* TaNbN2 (Cm): PET-OMat-S (machine-learned potential) volume per atom 11.0 Å^3/atom
* NbReB (Fmmm), +1.5% uniaxial strain along [001]: SevenNet-l3i5 (machine-learned potential) volume per atom 12.7 Å^3/atom
* Ba2Cl2CoO6Se2 (Pnnm), ε_[010] = -1.5%, uniaxial: PBEsol volume per atom 17.3 Å^3/atom [lab value: unstrained Ba2Cl2CoO6Se2 (Pnnm): volume 17.72 Å³/atom (293 K, diffraction)]
* Sn6O (P-31m), at 4 GPa: SevenNet-0 (machine-learned potential) volume per atom 22.1 Å^3/atom
* MoSe9W2 (Cmmm): r2SCAN volume per atom 32.2 Å^3/atom
* CdSnO3 (R32): SevenNet-0 (machine-learned potential) volume per atom 13.5 Å^3/atom
* Zn2In2O5 (P63/mmc), +1% biaxial strain in the (0001) plane: MACE-MPA-0 (machine-learned potential) volume per atom 13.7 Å^3/atom
* ordered Sn0.25Ge0.25Si0.5O2 (P3): MACE-MPA-0 (machine-learned potential) volume per atom 18.8 Å^3/atom
* AgCu2Ni (R3m), ε_[0001] = -1%, uniaxial: EAM (force field) volume per atom 13.3 Å^3/atom
* CdO6Pb2W (Imm2): SevenNet-0 (machine-learned potential) volume per atom 15.6 Å^3/atom
* AgAl3Cu (Cm), ε_[100] = +0.8%, uniaxial: LDA volume per atom 14.8 Å^3/atom
* beta-cristobalite O2Si (Fd-3m), ε_[001] = +1.2%, uniaxial: PBE volume per atom 17.4 Å^3/atom [lab value: unstrained O2Si (Fd-3m): volume 15.04 Å³/atom (diffraction)]
* PbZn3Se2Te2 (Cm), +1.2% biaxial strain in the (010) plane: PBE+D3 volume per atom 29.5 Å^3/atom
* Na2CdHfO4 (I-4m2), at 3 GPa: PBEsol volume per atom 12.0 Å^3/atom
* LiCo2O4 (P2/m), -0.75% uniaxial strain along [010]: SevenNet-0 (machine-learned potential) volume per atom 9.5 Å^3/atom
* AuCl4Li3 (I4/mmm): PBE volume per atom 19.2 Å^3/atom
* cubic O3PbTi, Pmmm initial structure: r2SCAN volume per atom 12.2 Å^3/atom [lab value: O3PbTi (P4mm): volume 12.68 Å³/atom (298 K, diffraction)]
* MoP (P-6m2), -1% biaxial strain in the (0001) plane: PBEsol volume per atom 14.0 Å^3/atom [lab value: unstrained MoP (P-6m2): volume 14.35 Å³/atom (diffraction)]
* ordered W0.25Mo0.75O3 (Pm): rev-vdW-DF2 volume per atom 12.7 Å^3/atom
* PtNi4Cu5 (P4/mmm): MACE-MPA-0 (machine-learned potential) volume per atom 11.9 Å^3/atom
* CdMg3S3Se3Zn2 (P31m): PET-OMAD-S (machine-learned potential) volume per atom 23.4 Å^3/atom
* rock-salt VN (Fm-3m): PBEsol volume per atom 8.5 Å^3/atom [lab value: volume 8.77 Å³/atom (diffraction)]
* CaO6PbSnTi (F-43m): vdW-DF-C09 volume per atom 12.7 Å^3/atom
* NbO8W3 (P2/m): PBE volume per atom 11.4 Å^3/atom